Y3Pd2In3 (P-62m) by r²SCAN+D3(BJ) => near-Fermi-level density of states (DOS, window half-width ≈ 0.2 eV) 0.530 states/eV per atom
CdHfF6 (#123) by DFT-LDA => mean atomic volume 18.6 Å³/atom
B2SbAs (P3m1) by evGW0@PBEsol => calculated energy band gap 0.99 eV
CaBNO5 (#152) by SevenNet-l3i5 (machine-learned potential) => formation energy -1.58 eV per atom
RuIr3O8 (Immm) by GGA-PBEsol => mean atomic volume 10.5 Å³/atom
CoTi2Se4 (#12) by r²SCAN => near-Fermi-level density of states (DOS, window half-width ≈ 0.2 eV) 0.472 states/eV per atom, electron spin polarization in an energy window around E_F -63.86 %, largest single-site spin moment (m_max) 1.930 μ_B
Mo6MnFeAl4C4 (#8), +2.4% [010] uniaxial strain by HSE => near-Fermi-level density of states (DOS, window half-width ≈ 0.4 eV) 0.330 states/eV per atom, electron spin polarization in an energy window around E_F -9.38 %, largest single-site spin moment (m_max) 2.630 μ_B
Ti2TaNbCo4Al4 (#8), -1.5% (001) biaxial strain by r²SCAN => near-Fermi-level density of states (DOS, window half-width ≈ 0.4 eV) 0.557 states/eV per atom, E(ε) − E(0) 5.648 meV per atom, avg. in-plane stress (+ = tension) -4.403 GPa
TeSO4 (#15), at a pressure of 8 GPa by r²SCAN+D3(BJ) (remark: doubtful) => hole effective mass m_h* harmonically averaged over directions 1.736 m0
Co3GeO4 (#121) by TM (remark: doubtful: it includes the strain energy of another functional's geometry) => formation energy -0.86 eV per atom
HfNbC2 (#123) by r²SCAN => volumetric mass density 10.40 g/cc, average nearest-neighbor distance 2.272 Å, a-axis lattice constant 3.222 Å, lattice parameter c 4.545 Å, average Hf-site bond length (6 nearest neighbors) 2.276 Å
C52H46S4 (P-1) by TM (remark: doubtful) => electron effective mass m* 2.59 m0
CdMoN2 (#186), keeping the ZnMoN2 lattice by GGA-PBEsol => near-Fermi-level density of states (DOS, window half-width ≈ 0.2 eV) 0.071 states/eV per atom
RbKH2I4 (I422), +3% uniaxial strain along [100] by SevenNet-l3i5+D3(BJ) (machine-learned potential) => E(ε) − E(0) 1.187 meV per atom, uniaxial stress (+ tensile, − compressive) 0.363 GPa
Pd2NiSn4 (#166), +3% [1-100] uniaxial strain by HISS => calculated energy band gap 0.00 eV
KSnTa2O6 (Fm-3m) by HSE (remark: doubtful: it includes the strain energy of another functional's geometry) => formation energy -2.36 eV per atom
Ti3MoCN (#38) by MACE-MPA-0 (machine-learned potential) => arithmetic mean of the Voigt and Reuss shear moduli 98.41 GPa, Young's modulus (Voigt–Reuss–Hill average) 257.6 GPa, Hill-averaged Poisson ratio 0.309, longitudinal acoustic velocity (polycrystalline average) 7.785 km s⁻¹, S-wave velocity of the polycrystalline material 4.096 km s⁻¹, θ_D from the mean sound velocity 587.1 K
TiSeS4 (#10), keeping the ZrSeS4 lattice by HSE06+D3 => calculated direct gap E_g,dir 1.096 eV, arithmetic mean of the Voigt and Reuss shear moduli 19.54 GPa, Young's modulus (Voigt–Reuss–Hill average) 43.98 GPa, Hill-averaged Poisson ratio 0.125
Hf3NiRh2 (#123) by PBEsol+SOC => near-Fermi-level density of states (DOS, window half-width ≈ 0.2 eV) 0.918 states/eV per atom
CoPt3Ni4 (#123) by r²SCAN => near-Fermi-level density of states (DOS, window half-width ≈ 0.2 eV) 1.076 states/eV per atom, electron spin polarization in an energy window around E_F -65.79 %, largest single-site spin moment (m_max) 2.033 μ_B
MgVO3 (R-3), no spin by r²SCAN-L => calculated energy band gap 0.00 eV
Rh2NiAg3 (#12) by MACE-MPA-0 (machine-learned potential) => bulk modulus K 143 GPa
Ta9Cu (#65), at a pressure of 1.5 GPa by BLYP => near-Fermi-level density of states (DOS, window half-width ≈ 0.2 eV) 1.207 states/eV per atom
RaSrCaFeO6 (#216) by GGA-PBEsol => bulk modulus K 120 GPa
YSeF (yttrium fluoroselenide) (#194), keeping the YSF lattice by GGA-PBEsol => hole effective mass m_h* harmonically averaged over directions 0.409 m0
C8H10N2O3 (Cc), at 4 GPa by r²SCAN+D3(BJ) => mean atomic volume 7.7 Å³/atom [measured: C8H10N2O3 (Cc) at ambient pressure: volume = 10.17 Å³/atom (223 K, diffraction)]
PbMgSeTe (#31) by r²SCAN => formation energy -0.90 eV per atom
Co2PtCu2Al3 (#25) by r²SCAN => calculated energy band gap 0.00 eV
CdSr2RhO5 (Immm), -1.5% biaxial strain in the (001) plane by MACE-MPA-0 (machine-learned potential) => mean atomic volume 14.5 Å³/atom
La3Rh2ZnGa2 (#44) by GGA-PBEsol => near-Fermi-level density of states (DOS, window half-width ≈ 0.4 eV) 0.774 states/eV per atom, total energy with respect to the Amm2-ordered phase 0.459 meV per atom
SmSb2O4Cl (#123) by SOGGA => formation energy -1.97 eV per atom
SrIn2O4 (strontium indate) (#40), biaxially strained by +1.5% in the (001) plane, cell otherwise fixed by mBJ => calculated direct gap E_g,dir 3.328 eV [measured: SrIn2O4 (Pnma): optical gap = 3.8 eV (from a Tauc plot, at an unstated temperature, by diffuse reflectance, on a powder)]